First-principles data

According to r2SCAN+SOC, TaVMoGa4 (I-4m2) has a cell volume per atom of 15 A^3/atom. At the r2SCAN+rVV10 level, NaScO2 (R-3m) (lattice fixed to that of NaYbO2) shows an electron effective mass of 1.38 m_e. At the SevenNet-l3i5 (machine-learned potential) level, Mg3Zn4Te7 (Cm) (lattice fixed to that of Cd3Zn4Te7) shows an arithmetic mean of the Voigt and Reuss shear moduli of 16.39 GPa, a Hill-averaged Young's modulus of 42.68 GPa, a Poisson's ratio from the Hill-averaged bulk and shear moduli of 0.302, a polycrystalline P-wave velocity of 3.582 km/s, a polycrystalline transverse sound velocity of 1.909 km/s and a Debye temperature Θ_D from the average sound velocity of 199.2 K. According to DD-r2SCANH, C5FeO5 (C2/c) (P = 4 GPa) has a theoretical direct gap E_g,dir of 6.259 eV. At the HSE06 level, PbTiAs2O8 (C2/m) shows a theoretical band gap of 3.9 eV. At the SevenNet-l3i5 (machine-learned potential) level, Ni5PbSi (P4/mmm) shows a minimum optical phonon frequency ω_min at the Γ point (imaginary modes negative) of 94.49 cm^-1. According to LDA, YMnCuP2 (I-4m2) (remark: not the ground state) has a net magnetization of 0.3 μB/atom. At the HISS level, SrPtH4 (Immm) (+2.25% shear deformation between [001] and [100]) shows an electron effective mass of 0.30 m_e. At the r2SCAN-L level, NbW7 (P4/mmm) ([110] axis strained uniaxially by +3.6%) shows a theoretical band gap of 0.0 eV. At the LDA level, CH4N2Se (P-42_1m) shows an electron effective mass of 1.73 m_e. At the PET-OMat-S (machine-learned potential) level, Ti5Co4Al (P4/mmm) shows a C44 of 61.39 GPa, a Poisson's ratio from the Hill-averaged bulk and shear moduli of 0.340, a polycrystalline P-wave velocity of 5.906 km/s, a polycrystalline transverse sound velocity of 2.909 km/s and a Debye temperature Θ_D from the average sound velocity of 404.7 K. At the SevenNet-0 (machine-learned potential) level, Co3Ni (P-6m2) shows a cell volume per atom of 11 A^3/atom. According to r2SCAN, MgPd4Zn2Ga (Cmmm) (P = 4 GPa) has a cell volume per atom of 14 A^3/atom. At the PBEsol level, MgCoNi3O8 (R-3m) shows an electronic density of states near the Fermi level (within about 0.4 eV) of 0.678 states/eV per atom, an arithmetic mean of the Voigt and Reuss shear moduli of 58.24 GPa, a Hill-averaged Young's modulus of 148.3 GPa, a C11 of 306.3 GPa, a C12 of 105.4 GPa and a C13 of 47.21 GPa. At the PBEsol level, Rb3FeH6 (Fm-3m) shows a polycrystalline P-wave velocity of 3.481 km/s. When CoFe0.5Al0.5 (Pm-3m) is measured, the ordered moment is 2.68 μB (film, 10 nm, for Fe, 300 K, XMCD sum rules). According to WC, L21 Co2FeAl has an electronic density of states near the Fermi level (within about 0.2 eV) of 0.271 states/eV per atom, an average band velocity magnitude at E_F of 6.201 10⁵ m/s, a spin polarisation of the electronic states near the Fermi level of 58.74 %, a maximum atom-resolved spin moment of 2.691 μ_B, a magnetocrystalline anisotropy energy (MAE, easy axis positive) of 0.000 meV atom⁻¹ and a magnetocrystalline anisotropy constant K (K > 0 for an easy axis) of 0.000 MJ/m³.